Q: What does r2SCAN give for Al₂GaInN₁₂Sc₈ (#2) ((001) in-plane biaxial strain of -1.5%) (remark: doubtful)?
A: The static dielectric constant is 38.

Q: What does PET-OMAD-S (machine-learned potential) give for BiIn₂P (#160)?
A: The volume is 31 Å³ per atom.

Task: estimate the PBE result for NiFe intermetallic (#166) ((0001) in-plane biaxial strain of +1.5%) (remark: doubtful).
Answer: energy relative to the unstrained cell 5.246 meV/atom

Task: estimate the r2SCAN result for BrClK₂ (#123).
Answer: energy relative to the C2/m order 4.917 meV/atom

Q: What does revTPSS give for lanthanum aluminum oxide (#140) ((001) in-plane biaxial strain of +3%)?
A: The calculated smallest direct gap is 3.872 eV.
As measured, unstrained LaAlO3 (perovskite, R-3c) has a band gap of 5.6 eV.

Q: What does PBE give for TiO2 (P3121) (+1% uniaxial strain along [11-20]) (remark: doubtful)?
A: The hole mass (harmonic mean over directions) is 1.702 m_e.
Experimentally, unstrained TiO2 (anatase, I41/amd) has a hole mass of 0.8 m_e (298 K).

Task: estimate the SCAN result for titanium nickel silicide (TiNiSi₄) (#13) (10 GPa).
Answer: density of states within about 0.4 eV of the Fermi level 0.315 states/eV per atom

Q: What does PBEsol give for AsSiTa (#129)?
A: The formation energy is -0.6 eV per atom.

Q: What does GFN1-xTB (tight binding) give for 2H graphite (carbon) (+3% (0001) biaxial strain, out-of-plane dimension fixed) (remark: doubtful: differences from other cells or methods may come from unequal k-meshes, smearings or other settings)?
A: The lowest optical phonon at the zone centre (negative if imaginary) is -27.63 cm⁻¹.

Task: estimate the r2SCAN result for B2 RuTi.
Answer: density of states within about 0.2 eV of the Fermi level 0.237 states/eV per atom and mean Fermi velocity 6.662 10⁵ m/s

Task: estimate the r2SCAN result for M-yttrium tantalate.
Answer: volume 12 Å³ per atom
Experiment gives YTaO4 (P2/c) a volume of 12.25 Å³/atom (diffraction).

Task: estimate the HSE06 result for a sheet of GeS2 (-0.8% biaxial strain in its plane).
Answer: calculated band gap 2.6 eV